We ran HSE06@PBE on PbS2O5 [P21/c] (+1% biaxial strain in the (001) plane) and found that its computed minimum direct band gap is 5.069 eV.

We ran B3LYP on 2H-WTe2 and found that its computed minimum direct band gap is 1.975 eV.

We ran DFT-PBEsol on monoclinic B6N5P [Cm, #8] and found that its computed minimum direct band gap is 1.922 eV.

We ran HSE06@PBE on orthorhombic ordered Cd0.5Zn0.5S [Ima2, #46] (-4.5% biaxial strain in the (100) plane) and found that its computed minimum direct band gap is 2.395 eV.

We ran DFT-PBE on rhombohedral TiSiO4 [R-3m, #166] (at 2 GPa) and found that its computed minimum direct band gap is 3.268 eV.

We ran DFT-PBEsol on rutile HfO2 (+3% uniaxial strain along [110]) and found that its computed minimum direct band gap is 3.781 eV. In experiments on unstrained HfO2 (monoclinic, P21/c), the smallest direct gap is 5.61 eV (powder, 300 K, diffuse reflectance).

When WO3 [Pm-3m] (-3% uniaxial strain along [110]) is calculated with DFT (r2SCAN), the computed minimum direct band gap is 1.853 eV. Experimentally, unstrained WO3 (P21/c) has a smallest direct gap of 3.5 eV (direct optical gap, photoelectrochemical).

We ran B3PW91 on cubic PbS [Fm-3m, #225] (on the lattice of PbSe) and found that its computed minimum direct band gap is 1.669 eV. Experiment gives unstrained PbS (rocksalt, Fm-3m) a smallest direct gap of 0.41 eV (300 K, direct).

We ran SCAN on rhombohedral InAlO3 [R-3c, #167] and found that its computed minimum direct band gap is 2.508 eV.

We ran HSE06@PBE on trigonal MgIn2HfO6 [P-3m1, #164] and found that its computed minimum direct band gap is 2.981 eV.

We ran HSE06@PBE on tetragonal LiSbHf2O6 [I-42m, #121] and found that its computed minimum direct band gap is 2.756 eV.

When rhombohedral SbScSe2Te [R3m, #160] is calculated with hybrid DFT (HSE06), the computed minimum direct band gap is 0.781 eV.

We ran DFT (r2SCAN) on monoclinic SbVBr8 [P2, #3] (-3% biaxial strain in the (010) plane) and found that its computed minimum direct band gap is 0.232 eV.

We ran DFT (r2SCAN) on trigonal In2AlP2As [P3m1, #156] and found that its computed minimum direct band gap is 1.292 eV.

When a 2D form of AlN is calculated with DFT-PBEsol, the computed minimum direct band gap is 3.658 eV.

When Tl2SiF6 [Fm-3m] is calculated with DFT-PBEsol, the computed minimum direct band gap is 4.800 eV.

We ran MS2 on trigonal B2AlP2As [P3m1, #156] and found that its computed minimum direct band gap is 2.144 eV.

We ran DFT (r2SCAN) on CaSrTi2O6 [Fm-3m] and found that its computed minimum direct band gap is 2.445 eV.

We ran HSE06@PBE on SiCO4 [Cmmm] (at 15 GPa) and found that its computed minimum direct band gap is 4.118 eV.

When Al3GaP4 [P-43m] is calculated with GW (G0W0 from PBEsol), the computed minimum direct band gap is 2.166 eV.

When Ba2ScNbO6 [P4/mmm] (-3% biaxial strain in the (001) plane, other dimensions held) is calculated with optB88-vdW, the computed minimum direct band gap is 0.558 eV.

When rhombohedral Sc2InGaSe6 [R3, #146] (+3% biaxial strain in the (0001) plane) is calculated with hybrid DFT (HSE06), the computed minimum direct band gap is 1.405 eV.

We ran DFT-PBE on tetragonal ordered Sn0.25Si0.75 [P-4m2, #115] (+0.75% uniaxial strain along [110]) and found that its computed minimum direct band gap is 0.457 eV.

We ran GW (G0W0 from PBEsol) on orthorhombic ordered Sn0.5Ge0.5Se [Pmn2_1, #31] and found that its computed minimum direct band gap is 1.176 eV.